DFT results

At the r2SCAN+SOC level, CaLaZn2As2 (P-3m1) shows an E<sub>form</sub> of -0.89 eV atom⁻¹. At the r2SCAN+D3(BJ)-ATM level, SrGeSb<sub>2</sub>O<sub>8</sub> (#12) shows a direction-averaged optical dielectric constant of 3.514 and a directionally averaged long-wavelength refractive index of 1.875. At the r2SCAN+rVV10 level, 2H-MoTe<sub>2</sub> shows a lowest zone-center optical phonon frequency (negative if imaginary) of 23.58 1/cm. According to HSE06, ordered Mo<sub>0.5</sub>W<sub>0.5</sub>Al<sub>2</sub> (#65) has an E<sub>form</sub> of 0.00 eV atom⁻¹. According to SCAN, Ag<sub>2</sub>SrBaS<sub>2</sub>Se (#8) (at p = 3 GPa) has a theoretical band gap of 1.29 eV. At the r²SCAN level, ZnAgCd<sub>2</sub>Ba (#42) shows a volume per atom of 25.6 A^3/atom. Experimentally, LaCuOS (P4/nmm) has a band gap of 3.1 eV (298 K). According to evGW@r2SCAN, LaCuOS (P4/nmm) has a theoretical lowest direct band-gap energy E<sub>dir</sub> of 3.325 eV. According to PBEsol, AlInYLa (#216) (at the lattice parameters of LaYInZn) has a lowest zone-center optical phonon frequency (negative if imaginary) of 128.9 1/cm. Experimentally, Ta2BaO6 (orthorhombic) has a band gap of 4.1 eV. According to HSE06, Ta<sub>2</sub>BaO<sub>6</sub> (#123) has a theoretical band gap of 3.60 eV. According to HSE06, ordered W<sub>0.5</sub>Mo<sub>0.5</sub>O<sub>3</sub> (#160) (at p = 2 GPa) has a unit-cell edge length a of 5.362 angstrom, a c-axis lattice parameter of 13.28 angstrom, a mass density of 5.661 g/cm^3, an average distance from each atom to its closest neighbor of 1.756 angstrom, a shortest W–neighbor distance in the first coordination shell of 1.764 angstrom and a largest W–ligand distance in the first coordination shell of 1.764 angstrom. According to HISS, ordered In<sub>0.5</sub>Al<sub>0.5</sub>ScSb<sub>2</sub> (#160) (at the lattice parameters of InGa<sub>2</sub>AlSb<sub>4</sub>) has a theoretical lowest direct band-gap energy E<sub>dir</sub> of 1.880 eV. In the lab, TiLaLiO4 (P4/nmm) shows a volume of 12.28 Å³/atom (diffraction). According to PBEsol, layered perovskite TiLaLiO<sub>4</sub> has a volume per atom of 12.1 A^3/atom.